Simulation summary

compound	symmetry	method	result	experiment
HfTaIr6	P4/mmm	r2SCAN	unscreened plasma energy of free electrons 5.55 eV; lowest plasmon 14.40 eV; sunlight absorbed by an opaque piece 43 %; daylight through a 10 nm film 18 %; width of hyperbolic range 0.00 eV; mean interband ε2 from 800 to 2500 nm 28	-
orthorhombic TaMoIrPt	Pmmm, No. 47	r2SCAN	unscreened plasma energy of free electrons 6.23 eV; least unscreened plasma energy over polarisations 6.04 eV; lowest plasmon 14.04 eV; sunlight absorbed by an opaque piece 39 %; daylight through a 10 nm film 13 %; width of hyperbolic range 0.00 eV	-
cubic Dy₄Ir₇Ge₆	Im3̄m, No. 229	r2SCAN	unscreened plasma energy of free electrons 2.51 eV; lowest plasmon 17.66 eV; sunlight absorbed by an opaque piece 53 %; daylight through a 10 nm film 17 %; mean interband ε2 from 800 to 2500 nm 12	-
cubic NiCo₂Se₄	Fd3̄m, No. 227	r2SCAN	unscreened plasma energy of free electrons 2.43 eV; lowest plasmon 21.03 eV; sunlight absorbed by an opaque piece 48 %; daylight through a 10 nm film 26 %; mean interband ε2 from 800 to 2500 nm 24	-
cubic MnCuZn₂	Fm3̄m, No. 225	r2SCAN	unscreened plasma energy of free electrons 7.42 eV; lowest plasmon 13.68 eV; plasmonic quality −ε1/ε2 at 633 nm 1.3; sunlight absorbed by an opaque piece 34 %; daylight through a 10 nm film 54 %; mean interband ε2 from 800 to 2500 nm 10	-
hexagonal MgAu₄Al₂	P6₃/mmc, No. 194	r2SCAN	unscreened plasma energy of free electrons 6.38 eV; least unscreened plasma energy over polarisations 5.58 eV; plasmonic quality −ε1/ε2 at 633 nm 0.77; sunlight absorbed by an opaque piece 25 %; daylight through a 10 nm film 15 %; width of hyperbolic range 0.00 eV	-
Hf4Ga3	P6/mmm	r2SCAN	unscreened plasma energy of free electrons 3.88 eV; least unscreened plasma energy over polarisations 2.98 eV; lowest plasmon 16.40 eV; sunlight absorbed by an opaque piece 42 %; daylight through a 10 nm film 18 %; width of hyperbolic range 0.00 eV	-
PtSi	I4/mcm	r2SCAN	unscreened plasma energy of free electrons 3.18 eV; least unscreened plasma energy over polarisations 2.67 eV; lowest plasmon 1.50 eV; width of clear window above plasmon 0.00 eV; sunlight absorbed by an opaque piece 61 %; daylight through a 10 nm film 49 %	PtSi (Pnma): plasma energy 3.69 eV (film, IR ellipsometry)